crystal	symmetry	case	theory	remark	result	measured
epsilon-MoO3	-	sheet, 2 layers	SCAN	-	calculated Eg^dir 2.867 eV	MoO3 (orthorhombic alpha-MoO3, Pnma): smallest direct gap = 3.2 eV (nanostructure, diffuse reflectance spectroscopy)
tetragonal CsRbAgBiBr6	P4mm, no. 99	-	PET-OMAD-S (machine-learned potential)	-	formation enthalpy -1.17 eV atom⁻¹	-
HfNb2	P-3m1	(11-20) surface, 9.4 Å film	r2SCAN+rVV10	-	calculated VBM–CBM gap 0.00 eV	-
BaCd2Sb2	P-3m1	-	PBE	doubtful	density of electronic states g(E) within roughly 0.2 eV on either side of the Fermi level 0.045 states/eV per atom	-